First-principles data

[hybrid DFT (HSE06)] BiSbS3, sheet: calculated smallest direct gap = 1.901 eV
[hybrid DFT (HSE06)] SnO2 in P4_2/nmc: calculated smallest direct gap = 2.641 eV; vs lab value: SnO2 (P42/mnm): optical gap = 3.63 eV (powder, diffuse reflectance)
[GW (G₀W₀@PBE)] wurtzite ZnS, -3.6% (11-20) biaxial strain: calculated smallest direct gap = 3.325 eV; vs lab value: unstrained ZnS (2H, P63mc): band gap = 3.91 eV (2 K, gap at Gamma)
[PBE0@PBE] chalcopyrite AgGaSe2 in I-42d, uniaxially strained by -0.8% along [100]: calculated smallest direct gap = 1.908 eV; vs lab value: unstrained AgGaSe2 (I-42d): band gap = 1.7 eV (optical absorption edge)
[DFT (r2SCAN)] LuOH in Fddd, pressure: 9 GPa: calculated smallest direct gap = 2.972 eV
[DFT (PBEsol)] Rb2NaSbI6 in P4/mmm (remark: doubtful: the gap is so narrow that the bands may be crossed or inverted): calculated smallest direct gap = 0.082 eV
[PBE0@PBE] ordered Hf0.5Zr0.5Sn2S6, sheet, +1% uniaxial strain along the shortest lattice vector: calculated smallest direct gap = 2.689 eV
[DFT-LDA] NaPO3 in R-3c, +3% (0001) biaxial strain: calculated smallest direct gap = 3.512 eV
[HSE06@PBE] Sr2SbTaO6 in I4/m, in the unit cell of Ca2SbTaO6: calculated smallest direct gap = 2.716 eV
[HSE06@PBE] ZnPbO2 in P4mm, +2% uniaxial strain along [100], other dimensions held: calculated smallest direct gap = 3.071 eV
[DFT (PBE)] AlTaO4 in C2/m, uniaxially strained by +3% along [010]: calculated smallest direct gap = 4.265 eV
[HSE06@PBE] CaMgH4 in P21/m, -2.25% biaxial strain in the (010) plane, other dimensions held: calculated smallest direct gap = 4.171 eV
[HSE06@PBE] InAlO3 in Cm: calculated smallest direct gap = 3.725 eV
[hybrid DFT (HSE06)] SnSi4Ge5 in I-4m2, -1.2% biaxial strain in the (001) plane: calculated smallest direct gap = 0.872 eV
[DFT (PBE)] NaBiS2 in R-3m, +0.8% biaxial strain in the (0001) plane: calculated smallest direct gap = 1.540 eV; vs lab value: NaBiS2 (alloy, Fm-3m): band gap = 1.4 eV (nanostructure, optical absorption)
[PBE0] V3GeTe5Se in Fmm2, sheared by +4.5% between the [010] and [001] axes: calculated smallest direct gap = 1.470 eV